First-principles data

Crystal, Space group, Case, Functional, Remark, Result, experiment
Sr₂LiAuIn₄, Amm2, -, MACE-MPA-0 (machine-learned potential), without LO-TO splitting, top optical phonon 295 cm⁻¹, -
NiCo₆Ge, P6̄m2, -, LDA, -, lowest optical phonon at the zone centre (negative if imaginary) 122.5 cm⁻¹, -
A15 Nb3Sn, Pm-3n, -3% biaxial strain in the (110) plane, optB86b-vdW, "doubtful: the cells may differ in a second way, such as a distortion that only some of them made, so their differences needn't come from the stated change", density of states within about 0.2 eV of the Fermi level 1.179 states/eV per atom, -
C₃₄H₂₂S₄, C2/m, P = 0.5 GPa, HSE06+D3(BJ), -, mean electron mass 1.71 electron masses, -
C₅H₈O₃S₂, P2₁/c, -, PET-MAD-S 1.6+D3(BJ) (machine-learned potential), -, volume 11.1 Å³ per atom, "volume 11.37 Å³/atom (150 K, diffraction)"
ordered Sn₀.₅Ge₀.₅C₅, P3m1, -, sX-LDA, -, calculated band gap 0.00 eV, -
HfMoTa₂Si₄, Pmmm, -, HSE, -, energy of formation -0.25 eV per atom, -
WMo₃SSe₇, Pm, -, vdW-DF-C09, -, calculated smallest direct gap 1.308 eV, -
Hg₂Zn₅S₇, I4̄m2, -3% equibiaxial strain in (001), HSE, -, mean electron mass 0.21 electron masses, -
SeO₃, P4̄2₁c, P = 4 GPa, rev-vdW-DF2, -, volume 13.0 Å³ per atom, SeO3 (P-421c) at ambient pressure: volume 15.32 Å³/atom (diffraction)
Ni₃Cu₅, P4mm, +2% [110] uniaxial strain, rSCAN, -, density of states within about 0.2 eV of the Fermi level 0.847 states/eV per atom, -
Ca₂CN₂H₂, P3̄m1, lattice fixed to that of Sr₂CN₂H₂, GGA-PBEsol, -, mean electron mass 0.94 electron masses, -
C₃BrN, P2₁/m, P = 3 GPa, HLE16, -, calculated smallest direct gap 3.896 eV, -
BaCaAg₄Ge₂S₈, P222, -, GGA-PBEsol, doubtful: the gap is so narrow that the bands may be inverted, hole mass (harmonic mean over directions) 0.364 m_e, -
Sc₄ZrS, C2/c, P = 1 GPa, BEEF-vdW, -, volume 22.5 Å³ per atom, -
ZnCN₂, R3̄m, -, PET-OMAD-S (machine-learned potential), -, lowest optical phonon at the zone centre (negative if imaginary) 176.9 cm⁻¹, -
MnCo, Pm3̄m, -, MS1, -, net moment 2.04 μB per atom, -
ThCr₂Ge₂, I4/mmm, P = 7.5 GPa, GGA-PBEsol, -, calculated band gap 0.00 eV, -
In₆O, R3̄m, -, MACE-MPA-0 (machine-learned potential), without LO-TO splitting, top optical phonon 417 cm⁻¹, -
C₂H₆Zn, P2₁/c, P = 4 GPa, HSE06+BSE, -, binding energy of the lowest direct exciton 0.901 eV; energy of the lowest bright exciton 5.006 eV; refractive index at 589 nm with excitons 2.039, -
Y3PtCd2, P-3m1, -, AM05, -, density of states within about 0.2 eV of the Fermi level 0.629 states/eV per atom, -
CoPdNi₄, C2/m, -, GGA-PBEsol, -, lattice constant a 10.79 Å; lattice constant b 2.532 Å; lattice constant c 5.054 Å; density 9.899 g/cm³; mean distance to the nearest neighbour 2.454 Å; β of the conventional cell 103.5 °, -
YCo₂NiGa₄, R3̄m, -, r²SCAN, -, density of states within about 0.2 eV of the Fermi level 0.521 states/eV per atom; shear modulus (Hill average) 58.15 GPa; Young's modulus (Hill average) 150.6 GPa; elastic constant C11 246.3 GPa; elastic constant C12 99.51 GPa; elastic constant C13 66.42 GPa, -
MgAl₂Se₂S₂, P4̄, -, r²SCAN, -, hole mass (harmonic mean over directions) 1.323 m_e, -